Calculated properties

formula  space group  system  measured  theory  remark  result
Pd3Pt2  I4/mmm, no. 139  -  -  DFT (r2SCAN)  -  calculated bandgap energy 0.00 eV
Sc5BSe4  I4/m  -  -  DFT (r2SCAN)  -  electrical resistivity due to phonon scattering at 300 K in the direction of highest conductivity (r²SCAN plus any spin-orbit coupling correction) 26.00 micro-ohm cm
Fe5B2  C2/c, no. 15  -  -  r²SCAN+rVV10  -  volume per atom 9.7 Å^3/atom
Tm2Te4O11  C2/c, no. 15  gap: own, wavelength: 589, thickness: 500  -  r²SCAN with independent particles and r²SCANh's gap, at 589 nm  4f levels left out  real part of the refractive index at 589 nm (provided the direct gap exceeds the photon energy) 2.15; optical birefringence at λ = 589 nm (provided ħω is below the direct bandgap) 0.263
TiW8  I4/mmm  -  -  DFT (r2SCAN)  -  a* − b* 0.7
tetragonal diiron boride  I4/mcm, no. 140  -  volume 9.24 Å³/atom (diffraction)  r²SCAN, at 300 K with vibrations  -  r2SCAN volume at 300 K including vibrational effects 9.26 Å^3/atom
WC-type vanadium mononitride (11-20) surface  P-6m2, no. 187  -  -  DFT (r2SCAN)  -  surface energy σ 3.60 J/m2
ZrTi2O6  P1  -  -  DFT (r2SCAN)  -  calculated bandgap energy 3.16 eV
PrCoBN  P4/nmm  -  -  DFT (r2SCAN)  -  electrical resistivity of a square nanowire 8 nm wide at 300 K (r2SCAN, with any SOC correction) 67.4 micro-ohm cm; τ_Drude (300 K, r2SCAN, SOC-corrected where applicable) 19.0 fs; electrical resistivity due to phonon scattering at 77 K in the Ziman approximation, using r2SCAN with any correction for spin-orbit interaction 3.38 micro-ohm cm; plasma frequency (r2SCAN, with any SOC correction) 2.81 eV; relative increase in electron-phonon resistivity with temperature at 300 K in r²SCAN (spin-orbit correction included, if any) 0.438 % per K; ratio of worst-direction to best-direction resistivity in r2SCAN, after any SOC correction 1.06
BaCaSn  Pnma, no. 62  temperature: 300, bands: hse06, carriers: electrons, doping: 19  -  strained cells' stresses (r²SCAN)  -  longitudinal elastic stiffness given to AMSET 56 GPa
MgSbO3  R3, no. 146  -  -  perturbation theory (r²SCAN)  -  high-frequency dielectric constant used as input to AMSET 4.5
TaNi4Al3  R-3m  -  -  r²SCAN+rVV10  -  E_f -0.53 eV per atom